compound & theory & enthalpy of formation [eV/atom] & experimental value \\
\hline
D022 vanadium trialuminide & vdW-DF3-opt2 & -0.3 & formation enthalpy = -111 kJ/mol, or -0.288 eV per atom (at 298 K, by calorimetry) \\